HSE06 gives I6 La1 Rb1 Sr1 in P312 a calculated least direct gap of 4.38 eV. r2SCAN predicts that KVF3 in P63/mmc has a calculated least direct gap of 2.44 eV. HSE06 predicts that Ga2HfBr6 in P-31m has a calculated least direct gap of 3.01 eV. HSE06 gives RbSnF3 in R-3 a calculated least direct gap of 5.03 eV. r2SCAN+D4 predicts that beta-antimony(III) bromide has a calculated least direct gap of 3.47 eV. HSE06 gives Ba2 O6 Pb1 Ti1 in Amm2 a calculated least direct gap of 2.58 eV, a density of 7.19 g/cm³ and an energy above competing phases of 14 meV/atom. r2SCAN+U gives Ni1 O6 Rb3 in P-1 a calculated least direct gap of 0.77 eV. HSE06 predicts that tristrontium tungstate (Sr3WO6) in Fm-3m has a calculated least direct gap of 4.30 eV. HSE06 gives F6 N1 S2 Sb1 in C2/m a calculated least direct gap of 3.49 eV. HSE06 predicts that beta-erbium pyrosilicate (remark: 4f levels left out) has a calculated least direct gap of 6.71 eV. PBE predicts that caesium platinide (Cs2Pt) in P6_3/mmc has a calculated least direct gap of 1.76 eV. r2SCAN gives B2 Eu1 O6 Si1 in R-3 a calculated least direct gap of 1.32 eV. Measurements on SrGeO3 (Pm-3m) find a smallest direct gap of 3.5 eV (cubic perovskite). HSE06 predicts that strontium metagermanate (SrGeO3) in Pm-3m has a calculated least direct gap of 2.85 eV. HSEsol predicts that RaAl2Se4 in C2 has a calculated least direct gap of 3.45 eV, a density of 4.34 g/cm³ and an energy above competing phases of 100 meV/atom. HSEsol predicts that Br1 Cl3 Ge2 Y4 in P3m1 has a calculated least direct gap of 0.58 eV and an energy above competing phases of 185 meV/atom. r2SCAN gives Mg1 N2 Th1 in R-3m a calculated least direct gap of 2.42 eV.